DFT results

Q: What does GGA-PBEsol give for WV [Pm-3m] (remark: without LO-TO splitting)?
A: The highest zone-center phonon is 286 cm-1.

Task: estimate the r²SCAN result for orthorhombic Ba5SSe4 [Immm] (remark: without LO-TO splitting).
Answer: highest zone-center phonon 194 cm-1

Task: estimate the GGA-PBEsol result for tetragonal AgCuTl2S4 [I-42m] (+3.6% biaxial strain parallel to (001)) (remark: without LO-TO splitting).
Answer: highest zone-center phonon 281 cm-1

Q: What does r²SCAN give for orthorhombic SnGe5Si2 [Amm2] (remark: without LO-TO splitting)?
A: The highest zone-center phonon is 383 cm-1.

Q: What does GGA-PBEsol give for Pb2MnTeO6 [Fm-3m] (on the lattice of Ba2MnTeO6) (remark: doubtful: the k-mesh, or the interpolation on it, may be too coarse; without LO-TO splitting)?
A: The highest zone-center phonon is 530 cm-1.

Task: estimate the r²SCAN result for rhombohedral MgAgF3 [R-3] (remark: without LO-TO splitting).
Answer: highest zone-center phonon 455 cm-1

Task: estimate the HSE result for orthorhombic La2YNi2 [Cmmm] (remark: without LO-TO splitting).
Answer: highest zone-center phonon 146 cm-1

Task: estimate the SevenNet-0 (machine-learned potential) result for tetragonal BaAu2GaGe [I-4m2] (-1.5% biaxial strain parallel to (110)) (remark: without LO-TO splitting).
Answer: highest zone-center phonon 148 cm-1

Task: estimate the GFN1-xTB (tight binding) result for cubic Pd7Sb [Fm-3m] (remark: without LO-TO splitting).
Answer: highest zone-center phonon 236 cm-1

Q: What does r²SCAN give for tetragonal Ba4CdTe5 [I4/mmm] (remark: without LO-TO splitting)?
A: The highest zone-center phonon is 158 cm-1.

Q: What does r²SCAN give for zinc-blende SiGe (uniaxial [110] strain of +0.75%) (remark: without LO-TO splitting)?
A: The highest zone-center phonon is 414 cm-1.
Experiment gives Si0.5Ge0.5 (diamond-type random alloy, Fd-3m) a highest zone-centre phonon of 490 cm⁻¹ (film, 300 K, Raman scattering).

Task: estimate the GGA-PBEsol result for tetragonal BaNiSnGe2 [I4mm] (remark: without LO-TO splitting).
Answer: highest zone-center phonon 207 cm-1

Q: What does MACE-MPA-0 (machine-learned potential) give for tetragonal RuNi8 [I4/mmm] (remark: without LO-TO splitting)?
A: The highest zone-center phonon is 244 cm-1.

Q: What does MACE-MPA-0 (machine-learned potential) give for trigonal MgZn5S3Se3 [P3m1] (remark: without LO-TO splitting)?
A: The highest zone-center phonon is 339 cm-1.

Task: estimate the r²SCAN result for rhombohedral FeScF6 [R-3] (in the FeAuF6 lattice) (remark: without LO-TO splitting).
Answer: highest zone-center phonon 624 cm-1

Q: What does r²SCAN give for Pb2CdSnTe4 [P4mm] (remark: without LO-TO splitting)?
A: The highest zone-center phonon is 121 cm-1.